tetragonal RhCo6Pt (P4/mmm, tetragonal), (100)-plane biaxial strain: -4.5% / r2SCAN-L / density of states within about 0.2 eV of the Fermi energy 1.045 states/eV per atom / spin polarisation near the Fermi level -62.29 % / maximum spin magnetic moment on a single atom 1.792 Bohr magnetons
rhombohedral V4WC4P (R-3m, rhombohedral) / DFT-r2SCAN / density of states within about 0.2 eV of the Fermi energy 0.704 states/eV per atom / GH 123.0 GPa / Young's modulus E in the Hill approximation 321.1 GPa / C11 451.1 GPa / C12 146.4 GPa / C13 208.7 GPa
trigonal CdHgSTe (P3m1, trigonal) / DFT-PBEsol / heat of formation -0.30 eV atom⁻¹
rhombohedral Sb6WO12 (R-3, rhombohedral) / DFT (LDA) / calculated energy band gap 2.47 eV
tetragonal Mn2CoGe (P4/mmm, tetragonal), (001)-plane biaxial strain: +3% / PBEsol+SOC / total magnetic moment per atom 1.35 μB per atom; vs experiment: unstrained Mn2CoGe (F-43m): saturation moment per atom = 0.7475 μB (polycrystal, 5 K, SQUID)
tetragonal Ti2NbSn (P42/mmc, tetragonal), at the lattice parameters of Ti2VSn / DFT-HSE06 / calculated energy band gap 0.00 eV
V6MoFe (P4/mmm), +0.8% biaxial strain in the (001) plane / DFT-r2SCAN / cell length a 4.213 Å / lattice constant c 5.930 Å / density 7.216 g/cm^3 / average nearest-neighbor distance 2.563 Å / minimum first-shell coordination distance d_min of V 2.549 Å / longest V–X distance (X = first-shell neighbor) 3.058 Å
GeSi4C (P3m1) / BEEF-vdW / volume 17.8 A^3/atom
rhombohedral Hf3Fe4Sn (R-3m, rhombohedral) / RPA@r2SCAN / heat of formation -0.30 eV atom⁻¹
cadmium dibromide (CdBr2), nanosheet / DFT (LDA) / hole effective mass mh* harmonically averaged over directions 0.710 m₀
InGa4N2As3 (R3m), +2.4% uniaxial strain along [11-20] / DFT-PBEsol / cell length a 3.720 Å / lattice constant c 46.78 Å / density 5.652 g/cm^3 / average nearest-neighbor distance 2.211 Å / minimum first-shell coordination distance d_min of Ga 1.927 Å / longest Ga–X distance (X = first-shell neighbor) 2.462 Å
CaPt2AlSn (P4/nmm), -2% uniaxial strain along [110] / DFT-r2SCAN / density of states within about 0.2 eV of the Fermi energy 0.506 states/eV per atom / total energy per atom referenced to zero strain 0.490 meV/atom / applied uniaxial stress (σ > 0 for tension) -0.901 GPa
Pt3PdTe8 (R-3m) / r2SCAN+D3(BJ) / heat of formation -0.38 eV atom⁻¹
La4MoSbSe2 (P2/m) / SevenNet-l3i5 (machine-learned potential) (remark: without LO-TO splitting) / maximum zone-center phonon frequency (no LO-TO splitting) 292 cm-1
NbSn4S8Se2 (P3m1) / OFR2 / calculated energy band gap 0.00 eV
V5Mn4Cu (P4/mmm) / MACE-MPA-0 (machine-learned potential) / frequency of the lowest Γ-point optical mode (negative values denote imaginary frequencies) 66.33 cm-1